DFT results

1. Nb5Co2 (I4/mmm, no. 139): MACE-MPA-0 (machine-learned potential) minimum optical phonon frequency ω_min at the Γ point (imaginary modes negative) 72.13 cm⁻¹
2. Sn (C2/m, no. 12): GGA-PBEsol average volume per atom 37.1 Å³/atom; vs experiment: Sn (I41/amd): volume 27.05 Å³/atom (diffraction)
3. SrAuBi (R3m, no. 160): r2SCAN+SOC (remark: doubtful: it includes the strain energy of another functional's geometry) energy per atom referenced to the P-6m2 structure -1.63 meV atom⁻¹
4. FeCo8 (I4/mmm, no. 139): PET-OMat-S (machine-learned potential) average volume per atom 11.0 Å³/atom
5. ZnCd5Se3Te3 (Pm, no. 6): HSE average volume per atom 31.0 Å³/atom
6. Cd3Zn3S2Se4 (P3m1, no. 156): LDA (remark: doubtful: it includes the strain energy of another functional's geometry) formation enthalpy -0.61 eV atom⁻¹
7. HfTaSeTe3 (Pm, no. 6), +2% equibiaxial strain in (001), other strain components zero: r²SCAN DOS near E_F (about ±0.2 eV) 0.456 states/eV per atom
8. CdSnGeO5 (C2/c, no. 15): r²SCAN formation enthalpy -1.75 eV atom⁻¹
9. GaNbO4 (C2/m, no. 12), -0.75% axial strain in the [100] direction: GGA-PBEsol average volume per atom 12.4 Å³/atom; vs experiment: unstrained GaNbO4 (C2): volume 12.59 Å³/atom (diffraction)
10. skippenite (Bi2Se2Te): r2SCAN+D3(BJ) average volume per atom 30.8 Å³/atom; vs experiment: volume 29.43 Å³/atom (diffraction)
11. CsMg4N2As (P4/mmm): PET-MAD-S 1.6 (machine-learned potential) elastic stiffness c44 7.34 GPa, Voigt-Reuss-Hill Poisson ratio ν_VRH 0.238
12. Tl2TeS4 (C2/m, no. 12): LDA formation enthalpy -0.12 eV atom⁻¹
13. Sc2PSe (Pmmn, no. 59), (001) plane strained biaxially by -0.75%: r²SCAN DOS near E_F (about ±0.2 eV) 0.322 states/eV per atom, total energy per atom referenced to zero strain 1.376 meV atom⁻¹, average of the two in-plane principal stresses (tension taken as positive) -1.543 GPa
14. Au5Zn (P-62m, no. 189): LDA average volume per atom 16.2 Å³/atom
15. NaHS (P2_1/m, no. 11): LDA formation enthalpy -0.80 eV atom⁻¹; vs experiment: NaHS (R-3m): formation enthalpy -0.8253 eV/atom (298.15 K)
16. Ca2LaYCu2Se6 (Pm, no. 6): SevenNet-l3i5 (machine-learned potential) formation enthalpy -1.52 eV atom⁻¹
17. RuBi4Br2 (I4/m, no. 87), (110) plane strained biaxially by +1%: rev-vdW-DF2 (remark: doubtful: the cells may differ in a second way, such as a distortion that only some of them made, so their differences needn't come from the stated change) hole conductivity effective mass (directional harmonic mean) 2.434 m0, total energy per atom referenced to zero strain 0.473 meV atom⁻¹, average of the two in-plane principal stresses (tension taken as positive) 0.274 GPa
18. Zr2CrHf2Mn (Cmcm, no. 63): PET-OMat-S (machine-learned potential) minimum optical phonon frequency ω_min at the Γ point (imaginary modes negative) -84.06 cm⁻¹
19. FeMg6Ge2 (P-62m), -4.5% biaxial strain in the (11-20) plane: r²SCAN DOS near E_F (about ±0.2 eV) 0.351 states/eV per atom, spin polarization around the Fermi energy -13.21 %, maximum atom-resolved spin moment 2.647 μB, average of the two in-plane principal stresses (tension taken as positive) -6.773 GPa
20. Cs4Pb4I3Cl9 (Pm), +3% biaxial strain in the (100) plane, other dimensions held: M05-2X theoretical bandgap 5.89 eV
21. GdPd2In3 (P6/mmm, no. 191): HSE minimum optical phonon frequency ω_min at the Γ point (imaginary modes negative) -30.09 cm⁻¹
22. CoRu8 (I4/mmm): SevenNet-0 (machine-learned potential) (remark: without LO-TO splitting) ω_max(Γ) 207 cm⁻¹
23. Ta7NbC4 (Pm, no. 6): r²SCAN cell length a 4.940 Å, length of lattice vector b 3.075 Å, cell parameter along the c axis 10.92 Å, mass density 14.09 g/cm^3, average distance from each atom to its closest neighbor 2.172 Å, β (conventional cell) 90.04 °
24. ZnHg3P8 (C2/m, no. 12), +1.5% equibiaxial strain in (100), other strain components zero: rVV10 (remark: doubtful: a control may not isolate what it is meant to, or may not be quite as described) DOS near E_F (about ±0.4 eV) 0.174 states/eV per atom, total energy per atom referenced to zero strain 3.138 meV atom⁻¹, average of the two in-plane principal stresses (tension taken as positive) 1.496 GPa
25. NaZrPO5 (C2/c), +1.2% biaxial strain in the (001) plane: GGA-PBEsol median photon energy hν for optical transitions 9.332 eV, total energy per atom referenced to zero strain 1.517 meV atom⁻¹, average of the two in-plane principal stresses (tension taken as positive) 1.857 GPa
26. Ti4MoCN2 (P-6m2): MACE-MPA-0 (machine-learned potential) average volume per atom 11.6 Å³/atom
27. nitronium nitrate (N2O5), pressurized to 1 GPa: LMBJ (remark: doubtful) hole conductivity effective mass (directional harmonic mean) 6.589 m0
28. Hf2TiCrN4 (Pmm2, no. 25), (100) plane strained biaxially by +1.6%: SevenNet-l3i5 (machine-learned potential) total energy per atom referenced to zero strain 6.042 meV atom⁻¹, average of the two in-plane principal stresses (tension taken as positive) 5.640 GPa
29. Ba4SrPbN2Bi2 (Cmmm, no. 65): GGA-PBEsol formation enthalpy -0.69 eV atom⁻¹
30. Na2FeBr4 (Cmmm, no. 65), 120° spin-spiral state: LDA (remark: doubtful) energy relative to the FM-initialized state 25.09 meV per Fe atom
31. MgHgPb2P4 (I-4), on the lattice of MgHgSn2P4: GGA-PBEsol Hill shear modulus 21.72 GPa, Young's modulus E in the Hill approximation 59.18 GPa, elastic stiffness c11 89.16 GPa, elastic stiffness c12 64.18 GPa, elastic stiffness c13 62.51 GPa, elastic stiffness c33 86.74 GPa
32. AsCl3 (R-3, no. 148), pressurized to 2 GPa: PET-MAD-S 1.6+D3(BJ) (machine-learned potential) average volume per atom 25.1 Å³/atom